Computed values

Compound  Symmetry  Theory  Remark  Result  experiment
1:2 ordered perovskite barium magnesium tantalate  -  r2SCAN  -  ΔEf -3.32 eV per atom  -
rutile magnesium fluoride  P4_2/mnm  vdW-DF2  without LO-TO splitting  highest Γ-point phonon frequency 495 cm-1  highest zone-centre phonon = 515 cm⁻¹ (polarized Raman scattering at room temperature)
NiAs-type PtSn  P6_3/mmc  r2SCAN  -  atomic volume 20.3 Å³/atom  volume = 19.78 Å³/atom (diffraction)
Ag2Lu  I4/mmm  r2SCAN0  -  atomic volume 20.2 Å³/atom  -